- UON (F-43m): r²SCAN enthalpy of formation -2.60 eV atom⁻¹
- Br$_6$CrK$_2$Li (P$\bar{3}$m1): r²SCAN r2SCAN saturation magnetization μ_0M_s 0.00 T
- monazite-type CaO$_4$S (P2$_1$/c): G0W0 with the Bethe-Salpeter equation (from r2SCAN) lowest direct exciton energy (G0W0+BSE) 9.04 eV, calculated excitonic binding energy entering the optical bandgap 0.91 eV
- Rb3NiO2(O2)2 (P-1): r2SCAN+U calculated direct band gap 0.49 eV
- Al$_2$CaSi$_2$ (P$\bar{3}$m1): r²SCAN volume 21.1 Å³ per atom; vs measured: volume 21.11 Å³/atom (diffraction)
- Co$_7$Th$_2$ (R$\bar{3}$m): r²SCAN volume 14.7 Å³ per atom; vs measured: Co7Th2 (P63/mmc): volume 14.98 Å³/atom (diffraction)
- Al$_2$CaS$_4$ (I$\bar{4}$): HSE calculated direct band gap 5.11 eV; vs measured: Al2CaS4 (Fddd): band gap 4.83 eV (single crystal, 13 K, optical absorption)
- S2O3Br3 (C2): r2SCAN+D4 net spin moment 0.00 μ_B/atom
- coffinite (O$_4$SiU): r2SCAN+U largest local moment 1.69 μ_B, magnetic polarization J 0.00 T, magnetic energy difference ΔE = E$_{other}$ − E$_{FM}$ (lowest-energy other order) -6 meV per magnetic atom
- S$_2$Ta$_3$ (Aem2): r²SCAN volume 18.3 Å³ per atom; vs measured: volume 18.05 Å³/atom (diffraction)
- Fe$_2$P$_2$Pa (I4/mmm): r²SCAN bulk modulus 214 GPa
- CaMg$_2$N$_2$ (P$\bar{3}$m1): diffusion Monte Carlo on cohesion (with LDA's fixed nodes) cohesive energy E$_{coh}$ from diffusion quantum Monte Carlo 3.87 eV atom⁻¹